Calculated properties

According to vdW-DF3-opt1, Sc2PdGa2 (Amm2) has a calculated band gap of 0.00 eV.
At the HSE06 level, Ga<sub>2</sub>Mg<sub>2</sub>Sn<sub>3</sub> (#2) (same cell size and shape as In<sub>2</sub>Ga<sub>2</sub>Sn<sub>3</sub>) shows a calculated band gap of 0.00 eV.
According to r2SCAN, CoCu4Ag4 (I4/mmm) (remark: not the ground state) has an atomic volume of 14.2 Å3/atom.
At the r2SCAN level, As<sub>2</sub>In<sub>5</sub>P<sub>3</sub> (#5) shows a calculated smallest valence-to-conduction band gap at the same k-point of 0.637 eV. In experiments on As2In5P3 (alloy, F-43m), the band gap is 0.93 eV (film, 4 K, photoluminescence).